{"formula": "Bi8Cu3LiTe2", "sg": "R3m, rhombohedral", "xc": "r2SCAN, intrinsic part, bands filled at 300 K", "r2SCAN SHC [ħ/e S/cm]": 425, "collinear spin Hall conductivity from r2SCAN with spins parallel to the spin current [ħ/e S/cm]": 571}
{"formula": "FeCuO2", "sg": "I-42d, tetragonal", "xc": "r2SCAN+U", "magnetic moment per atom [μB per atom]": 0.00, "measured": "FeCuO2 (delafossite, rhombohedral, R-3m): saturation moment per atom = 1.25 μB (powder, in a saturating field, 8 K, pulsed-field magnetization)"}
{"formula": "Hf2CN", "sg": "R-3m", "xc": "r²SCAN", "intermediate principal plasma energy normalized to the largest": 1, "planar-surface α_s [%]": 37, "visible light transmission (VLT) at 10 nm film thickness [%]": 70, "quasi-static Q_LSPR (−ε_1/ε_2) at 633 nm": 0.93, "reflectivity at 633 nm [%]": 54, "absolute reflectance anisotropy between polarizations at 633 nm [points]": 10}
{"formula": "PbAs2Te4", "sg": "C2/m, monoclinic", "xc": "r2SCAN+rVV10", "atomic volume [Å³/atom]": 31.4}